compound  symmetry  system  experiment  method  remark  result
ordered Hf₀.₅Ti₀.₅O₂  #109  +1.5% (001) biaxial strain  -  SevenNet-0 (machine-learned potential)  -  strain-induced change in total energy 4.875 meV/atom; mean biaxial stress (tension positive) 4.327 GPa
InS (indium sulfide)  -  atomically thin sheet, in the unit cell of InSe  -  LAK  -  E_vac − E_CBM 5.01 eV
AlB₃P₄  #215  -  -  PW91  -  electron effective mass 0.33 mₑ
PbSe (lead selenide)  #216  -  PbSe (cubic, Fm-3m): band gap 0.27 eV (300 K)  DFT-PBEsol  -  calculated band-gap energy 0.60 eV
LuAlTa₂O₈ (lutetium aluminum tantalum oxide)  #3  -  -  SevenNet-l3i5 (machine-learned potential)  -  volume 11.5 Å^3/atom
hexagonal Na3Sb  P63/mmc  -  band gap 1.1 eV (α)  DFT-PBEsol  -  calculated lowest direct band-gap energy E_dir 0.441 eV
ordered LuIn₁.₅Al₁.₅  #25  -  -  WC  -  E_f -0.36 eV per atom
In₂AlSb₃ (indium aluminum antimonide)  #119  +1% biaxial strain in (001), no Poisson relaxation  -  DFT-PBEsol  -  lowest ω_opt(Γ) (< 0 if imaginary) 40.24 1/cm
Bi₂O₂Se  #139  uniaxial strain ∥ [001]: +1.5%, transverse dimensions constant  -  DFT-PBE  -  nearest-neighbor distance averaged over all atoms 2.545 Å; minimum first-shell coordination distance d_min of Bi 2.346 Å; longest Bi bond length in the first coordination shell 2.346 Å
Zn₃GaAlO₆ (zinc gallium aluminum oxide)  #160  uniaxial strain ∥ [0001]: +3%, transverse dimensions constant  -  DFT-PBE  -  calculated band-gap energy 1.30 eV
GeSi7  Amm2  -0.5% biaxial strain in the (100) plane  -  optB86b-vdW  -  hole conductivity effective mass (directional harmonic mean) 0.213 mₑ
hcp Y  #194  at 4.5 gigapascals  Y (P63/mmc) at ambient pressure: a = 3.647 Å; Y (hex, P63/mmc) at ambient pressure: density 4.46 g/cm³  DFT-PBEsol  -  length of lattice vector a 3.472 Å; lattice constant c 5.446 Å; theoretical density 5.193 g/cc; nearest-neighbor distance averaged over all atoms 3.381 Å; minimum first-shell coordination distance d_min of Y 3.381 Å; longest Y bond length in the first coordination shell 3.472 Å
CuSnO₂ (copper tin oxide)  -  atomically thin sheet  -  SevenNet-0 (machine-learned potential)  -  E_f -0.89 eV per atom
LuGaAl₂O₆ (lutetium gallium aluminum oxide)  #146  +1.2% (101̄0) biaxial strain  -  DFT-PBE  doubtful  hole conductivity effective mass (directional harmonic mean) 2.946 mₑ
Ti₃Ta₃Al₂C₄ (titanium tantalum aluminum carbide)  #156  -0.5% (101̄0) biaxial strain  -  MACE-MPA-0 (machine-learned potential)  -  volume 12.7 Å^3/atom
LaNbO₄ (lanthanum niobium oxide)  #115  in the unit cell of YNbO₄  -  DFT-PBE  -  hole conductivity effective mass (directional harmonic mean) 1.353 mₑ
TiSi₂O₆  #21  at 12 gigapascals  -  DFT-HSE06  -  calculated band-gap energy 6.20 eV
Mn-W-Co-Ni compound MnWCoNi  #69  -  -  optB86b-vdW  -  N(EF) 1.337 states/eV per atom
Ta-Cu compound Ta₂Cu  #123  -  -  r2SCAN+rVV10  -  E_f 0.70 eV per atom
ordered In₀.₇₅Al₀.₂₅N  #6  -1% uniaxial strain parallel to [100]  -  GFN1-xTB (tight binding)  -  strain-induced change in total energy 0.567 meV/atom; σ (uniaxial, tension positive) -1.096 GPa
In3P2As  Imm2  -  -  GW (G0W0 from PBE)  -  calculated lowest direct band-gap energy E_dir 0.810 eV
Sc₂GaAlO₆ (scandium gallium aluminum oxide)  #8  -2% uniaxial strain parallel to [010]  -  DFT-r2SCAN  -  length of lattice vector a 11.85 Å; b lattice parameter 2.994 Å; lattice constant c 6.379 Å; theoretical density 4.330 g/cc; nearest-neighbor distance averaged over all atoms 1.913 Å; minimum first-shell coordination distance d_min of Sc 1.959 Å
WN (tungsten nitride)  #186  -  WN (P-6m2): bulk modulus 342 GPa (powder, hydrostatic volume compression)  DFT-PBE  -  bulk elastic modulus 301 GPa
ordered Sn₀.₅Ge₀.₅Se  #26  uniaxial strain ∥ [100]: +2%, transverse dimensions constant  -  DFT (LDA)  -  hole conductivity effective mass (directional harmonic mean) 0.361 mₑ
6H-SiC  #186  relaxed from P63mc polymorph 1  a = 3.081, c = 15.117 Å (6H, high purity), density 3.217 g/cm³ (6H, X-ray)  DFT-PBE  -  length of lattice vector a 3.095 Å; lattice constant c 15.19 Å; theoretical density 3.172 g/cc; nearest-neighbor distance averaged over all atoms 1.895 Å; minimum distance from Si to any other atom 1.894 Å
Lu₂SbBi  #166  in the unit cell of La₂SbBi  -  DFT-PBEsol  -  density of electronic states g(E) within roughly 0.2 eV on either side of the Fermi level 0.142 states/eV per atom
Ti₇NbC₄ (titanium niobium carbide)  #160  +2.4% biaxial strain in (101̄0), no Poisson relaxation  -  DFT-PBE  -  nearest-neighbor distance averaged over all atoms 2.124 Å; minimum first-shell coordination distance d_min of Ti 2.101 Å; longest Ti bond length in the first coordination shell 2.148 Å
NaSn₂As₂ (sodium tin arsenide)  #166  uniaxial strain ∥ [11̄00]: +2.4%, transverse dimensions constant  -  DFT-PBEsol  -  density of electronic states g(E) within roughly 0.2 eV on either side of the Fermi level 0.323 states/eV per atom; strain-induced change in total energy 3.244 meV/atom; σ (uniaxial, tension positive) 1.705 GPa
SnSi5  Imm2  -  -  DFT-PBEsol  doubtful: the gap is so narrow that the bands may be inverted  hole conductivity effective mass (directional harmonic mean) 0.189 mₑ
B6N5P  R3  -3.6% biaxial strain in the (0001) plane, other dimensions held  -  DFT-PBEsol  -  total (electronic + ionic) dielectric constant 7.5
InAl5P6  P3m1  -  -  DFT-PBEsol  -  electron effective mass 0.39 mₑ
W₃O₅Se₄  #38  at 2 gigapascals  -  rev-vdW-DF2  -  volume 21.1 Å^3/atom